Simulation summary

PBE+D3(BJ) predicts that zinc-blende AlP (F-43m) has a calculated bandgap of 1.57 eV. In the lab, it shows a band gap of 2.5 eV.

PBE0@PBE gives cubic BP a calculated bandgap of 2.59 eV. In the lab, it shows a band gap of 2.1 eV.

DFT (LDA) gives CaF$_{2}$ (Fm$\bar{3}$m) ((001)-plane biaxial strain: -1%) a calculated bandgap of 7.07 eV. When unstrained CaF2 (Fm-3m) is measured, the optical gap is 11.11 eV (single crystal, synchrotron normal-incidence reflectance).

DFT-PBE predicts that Mg$_{2}$Si (Fm$\bar{3}$m) has a calculated bandgap of 0.16 eV. In experiments on it, the band gap is 0.77 eV (antifluorite, 0 K).

HSE06@PBE gives AlSb (F-43m) a calculated bandgap of 1.73 eV. In the lab, AlSb (F-43m) shows a band gap of 1.6 eV (300 K).

TPSS gives cubic AlN (F$\bar{4}$3m) a calculated bandgap of 3.29 eV. Experimentally, it has a band gap of 5.4 eV (zincblende, 0 K).

rev-vdW-DF2 gives InScN$_{2}$ (P3m1) a calculated bandgap of 1.34 eV.

DFT-PBE gives BeO (F$\bar{4}$3m) a calculated bandgap of 6.92 eV. In the lab, BeO (wurtzite, P63mc) shows a band gap of 10.6 eV.

WC gives rock-salt CsCl (Fm$\bar{3}$m) a calculated bandgap of 5.01 eV. In the lab, CsCl (Pm-3m) shows a band gap of 8.2 eV.

DFT-PBE gives HfSiC2 (P3m1) a calculated bandgap of 1.25 eV.

DFT (r2SCAN) gives B2 AlRu (-3% (001) biaxial strain, out-of-plane dimension fixed) a calculated bandgap of 0.00 eV. When unstrained AlRu (Pm-3m) is measured, the band gap is 0 eV (metallic, no gap).

DFT (r2SCAN) predicts that elpasolite AgCs$_{2}$SbCl$_{6}$ (at p = 4 GPa) has a calculated bandgap of 1.37 eV.

GW (G₀W₀@PBE) predicts that rock-salt SrS (ε_[111] = +1.2%, uniaxial) has a calculated bandgap of 3.88 eV. Experiment gives unstrained SrS (rock salt, Fm-3m) a band gap of 4.3 eV (indirect).

DFT (r2SCAN) predicts that VPd2 (Immm) has a calculated bandgap of 0.00 eV.

DFT (r2SCAN) predicts that B2 ZnAu (ε = +1% along [111], all other strain components zero) has a calculated bandgap of 0.00 eV. In the lab, unstrained ZnAu (CsCl type, Pm-3m) shows a band gap of 0 eV (a metal, no gap).

LDA (VWN) predicts that C (Fd-3m) (at 3 GPa) has a calculated bandgap of 4.14 eV. Experimentally, C (diamond, Fd-3m) at ambient pressure has a band gap of 5.47 eV.